First-principles data

NaCl-type strontium monoxide by DFT (PBEsol) => compression modulus 94 GPa [experiment: bulk modulus 91.3 GPa (powder)]
ZrTi2MoN4 (R3m) by DFT-LDA (remark: doubtful: the average over energy may be far from the value at the Fermi level itself, and can even change the other way) => density of states within about 0.2 eV of the Fermi energy 0.450 states/eV per atom
orthorhombic SnTi3, -1.5% isotropic strain within the (001) plane by AM05 => atomic volume 17 Å³/atom
YNiGe2 (Cmcm), +3% biaxial strain in the (010) plane by r2SCAN meta-GGA => calculated energy band gap 0.0 eV
cubic Ba3GeO (#221) by rMS-RPBEl => enthalpy of formation -1.2 eV/atom
Mg4Pt3Zn (P4/mmm) by vdW-DF-cx (remark: doubtful: it includes the strain energy of another functional's geometry) => enthalpy of formation -0.7 eV/atom
Hg4Se3S (Pm) by r2SCAN+D3(BJ) => atomic volume 27 Å³/atom
hexagonal AlN2Nb3 (#194) by r2SCAN meta-GGA => density of states within about 0.4 eV of the Fermi energy 0.572 states/eV per atom
tetragonal MoO12W3 (#107) by EV93 => calculated smallest valence-to-conduction band gap at the same k-point 0.581 eV
orthorhombic PbSe2Sn (#38), uniaxial strain ε = +2% along [010] by r2SCAN+rVV10 => longest Pb–X distance (X = first-shell neighbor) 3.066 Å, mean strain normal to the load axis -0.574 %
trigonal Fe3LaO9Sr2 (#164) by r2SCAN meta-GGA => atomic volume 11 Å³/atom
SrO4 (P2/m), on the lattice of CaO4 by r2SCAN-L => density of states within about 0.2 eV of the Fermi energy 0.982 states/eV per atom
monoclinic CrI3Rb (#12) by HSE06 hybrid DFT => magnetic moment 0.8 μ_B/atom
orthorhombic N2TaTiZr2 (#38) by DFT (PBEsol) => density of states within about 0.2 eV of the Fermi energy 0.438 states/eV per atom
monoclinic As2O9S2 (#14), at a pressure of 1 GPa by HSE06+D3(BJ) (remark: doubtful: the result may have an error that comes from the set-up or the analysis) => electron effective mass 1.63 m0
orthorhombic As2CrMn (#31), +1% isotropic strain within the (100) plane by DFT-LDA => density of states within about 0.2 eV of the Fermi energy 0.623 states/eV per atom, spin polarization ratio near the Fermi energy -4.15 %, largest atomic spin magnetic moment 1.929 μ_B
monoclinic Co2NiPt4Ru (#10) by DFT (PBEsol) => magnetic moment 0.7 μ_B/atom
triclinic Br4C4S3 (#2) by rVV10 => lowest optical-branch frequency at the BZ center (negative for an imaginary mode) 26.15 cm⁻¹
trigonal Cl6CsHgTl (#149), uniaxial strain ε = +3% along [11-20] by DFT (PBEsol) => electron effective mass 0.85 m0
rhombohedral F6FeRb (#148), keeping the KFeF6 lattice by PET-OMat-S (machine-learned potential) => Voigt–Reuss–Hill shear modulus 9.88 GPa, VRH-averaged elastic modulus E 26.18 GPa, elastic tensor component C11 44.30 GPa, elastic tensor component C12 18.29 GPa, elastic tensor component C13 10.83 GPa, elastic tensor component C33 55.52 GPa
Pd3Sn (Fm-3m) by SCAN => enthalpy of formation -0.5 eV/atom
rhombohedral CoMn7 (#166) by DFT (PBEsol) => lowest optical-branch frequency at the BZ center (negative for an imaginary mode) 139.9 cm⁻¹
monoclinic AuFeSb4 (#10) by BEEF-vdW => density of states within about 0.2 eV of the Fermi energy 0.546 states/eV per atom
MnCoPd2Ni8 (P-1), +0.8% biaxial strain in the (001) plane by r2SCAN meta-GGA => longest Pd–X distance (X = first-shell neighbor) 2.626 Å, (001) out-of-plane strain -0.543 %
orthorhombic Li3NaS2Se2Zr (#35) by r2SCAN meta-GGA => onset of the high-absorption region (α ≥ 10/μm) 3.776 eV, reflectivity R(λ = 589 nm) 13.66 %, optical constant n at 589 nm 2.172, extinction coefficient κ (λ = 589 nm) 0.000, optical constant n at 193 nm 1.565, extinction coefficient κ (λ = 193 nm) 1.290
orthorhombic SeTe7Zn8 (#42) by r2SCAN meta-GGA => atomic volume 28 Å³/atom
rhombohedral Bi (R-3m) by DFT (PBEsol) => atomic volume 34 Å³/atom [experiment: volume 34.99 Å³/atom (4 K, diffraction)]
ScCo2Sn (P4/mmm), P4/mmm order with 67% unlike pairs by HSE12s => density of states within about 0.4 eV of the Fermi energy 0.375 states/eV per atom, spin polarization ratio near the Fermi energy -14.92 %, largest atomic spin magnetic moment 1.594 μ_B [experiment: ScCo2Sn (Fm-3m): ordered moment 0.55 μB (for Co, magnetization at 5 K)]
orthorhombic Co2NiRu3 (#38), +4.5% isotropic strain within the (100) plane by r2SCAN meta-GGA => longest Ru–X distance (X = first-shell neighbor) 2.836 Å, (100) out-of-plane strain -3.245 %
orthorhombic SbSc4Te3 (#47) by MS-B86bl => calculated energy band gap 0.0 eV
O1-nickel(IV) oxide by r2SCAN+rVV10 (remark: doubtful) => harmonic average of the effective mass of holes over crystal directions 3.358 m0
Mn2Ru3Pt2Ni3 (P4/mmm) by DFT (PBEsol) (remark: without LO-TO splitting) => highest optical phonon frequency at Γ 269 cm⁻¹